{"formula": "Cu2Rh3Ba", "sg": "P6/mmm, no. 191", "xc": "DFT-r2SCAN", "remark": "metallic, and in good metals electrons carry most of the heat", "B/G ratio": 2.51, "speed of longitudinal sound waves [km/s]": 4.58, "vt [km/s]": 2.34, "average sound velocity [km/s]": 2.62, "T_Debye [K]": 301, "κ_min [W/m-K]": 0.77}
{"formula": "Ag2PoI4", "sg": "I4/m", "xc": "DFT-HSE06", "theoretical electronic band gap [eV]": 2.3}
{"formula": "Rh3Sr2Ge5", "sg": "Ibam, no. 72", "xc": "DFT-r2SCAN", "V/N [A^3/atom]": 19}
{"formula": "Zn4CdTe5", "sg": "P3m1, no. 156", "xc": "r2SCAN with spin–orbit coupling", "valence-band spin-splitting energy [meV]": 0.00, "conduction-band spin splitting [meV]": 0.00}
{"formula": "Y6Cu11O24", "sg": "P-1", "xc": "DFT-r2SCAN", "shear modulus μ [GPa]": 63.5, "Young modulus [GPa]": 168, "Poisson ratio": 0.32, "mass density [g/cm3]": 5.92, "B [GPa]": 151, "AU": 1.0}
{"formula": "LaPd2Al5", "sg": "Immm", "xc": "DFT-r2SCAN", "La-5d N(EF) per eV per La atom": 0.48, "La-4f N(EF) per eV per La atom": 0.091, "Pd-4d N(EF) per eV per Pd atom": 0.14, "Al-3p N(EF) per eV per Al atom": 0.24}
{"formula": "MgBa2Sb2", "sg": "Cmc2_1, no. 36", "xc": "r2SCAN+rVV10", "theoretical minimum vertical gap between the valence and conduction bands [eV]": 1.25, "theoretical band gap with SOC [eV]": 0.84}
{"formula": "InCuSb2S5", "sg": "Cmc2_1, no. 36", "xc": "DFT-r2SCAN", "nearest-neighbour Cu–S distance [Å]": 2.28, "nearest-neighbour In–S distance [Å]": 2.50, "nearest-neighbour Sb–S distance [Å]": 2.56}
{"formula": "TaCdO3F", "sg": "P2_1/m, no. 11", "xc": "DFT-r2SCAN", "CBM effective mass [m_e]": 0.67}
{"formula": "SrCu7Zn5", "sg": "Imm2", "xc": "DFT-r2SCAN", "hyperbolic window width [eV]": 0.00, "mean ε2 over 800–2500 nm (interband only, no Drude term)": 52}
{"formula": "AgPdI3O9", "sg": "P-1, no. 2", "xc": "DFT-r2SCAN", "E_form [eV/atom]": -0.3}
{"formula": "In3IrF", "sg": "Cmmm, no. 65", "xc": "r2SCAN+rVV10", "absorption cross section per particle volume (C_abs/V) for a small sphere immersed in water, 400 to 700 nm [μm²/μm³]": 15, "absorption cross section per particle volume (C_abs/V) for a small sphere immersed in water, 700 to 1350 nm [μm²/μm³]": 32}
{"formula": "ZrY3Sb4", "sg": "Cmmm, no. 65", "xc": "r2SCAN+rVV10", "Re(ε) at 633 nm": 9.6, "ε″(633 nm)": 13}
{"formula": "NpPaCs2S4", "sg": "P2/m, no. 10", "xc": "r2SCAN+rVV10", "average Bader volume of Cs [Å³]": 35.3, "average Bader volume of Pa [Å³]": 21.3, "average Bader volume of Np [Å³]": 21.7, "average Bader volume of S [Å³]": 30.4}
{"formula": "C13H12N2O", "sg": "P-1, no. 2", "xc": "r2SCAN+rVV10", "mh* (7° from a) [m_e]": 12, "mh* (3° from c) [m_e]": 28, "mh* (4° from b*) [m_e]": 37}
{"formula": "Ga4InCu3Sr2", "sg": "P-4m2, no. 115", "xc": "DFT-r2SCAN", "hyperbolic window width [eV]": 0.00, "mean ε2 over 800–2500 nm (interband only, no Drude term)": 33}
{"formula": "RbFrTeF6", "sg": "P3, no. 143", "xc": "DFT-HSE06", "theoretical electronic band gap [eV]": 6.2}
{"formula": "C12H4F4I2N2", "sg": "P-1, no. 2", "xc": "r2SCAN+rVV10", "V/N [A^3/atom]": 14, "measured": "volume 14.49 Å³/atom (150 K, diffraction)"}
{"formula": "HfU2K2Se6", "sg": "C2/m, no. 12", "xc": "r2SCAN+rVV10", "average Bader volume of K [Å³]": 22.1, "average Bader volume of U [Å³]": 22.3, "average Bader volume of Hf [Å³]": 13.8, "average Bader volume of Se [Å³]": 37.9}
{"formula": "C12H14Br2I4N2Pb", "sg": "P2_1/c, no. 14", "xc": "r2SCAN+rVV10", "zz component of the N electric-field-gradient tensor in its principal axis system [×10²¹ V/m²]": 1.74, "quadrupole asymmetry parameter for nitrogen": 0.24, "N quadrupolar coupling magnitude [MHz]": 0.861, "highest ν_NQR(N) [MHz]": 0.698, "zz component of the Pb electric-field-gradient tensor in its principal axis system [×10²¹ V/m²]": -11.4, "quadrupole asymmetry parameter for lead": 0.74}
{"formula": "Cu7As", "sg": "Fm-3m, no. 225", "xc": "DFT-r2SCAN", "Cu 3d orbital occupancy per atom": 9.8, "band center ε_3d − EF of occupied Cu states [eV]": -3.24, "As 4s orbital occupancy per atom": 1.8, "band center ε_4s − EF of occupied As states [eV]": -11.70, "As 4p orbital occupancy per atom": 3.9, "band center ε_4p − EF of occupied As states [eV]": -5.18}
{"formula": "Pt2Pr3", "sg": "R-3, no. 148", "xc": "DFT-r2SCAN", "Pr 5d orbital occupancy per atom": 2.1, "band center ε_5d − EF of occupied Pr states [eV]": -2.21, "Pt 5d orbital occupancy per atom": 9.0, "band center ε_5d − EF of occupied Pt states [eV]": -3.49}
{"formula": "Zn2CuSc3", "sg": "P4/mmm, no. 123", "xc": "DFT-r2SCAN", "ρ × λ (worst axis) [×10⁻¹⁶ Ω m²]": 13.1}
{"formula": "InAg2Mg3", "sg": "P4/mmm, no. 123", "xc": "DFT-r2SCAN", "average Bader volume of Mg [Å³]": 6.7, "average Bader volume of Ag [Å³]": 30.9, "average Bader volume of In [Å³]": 35.2}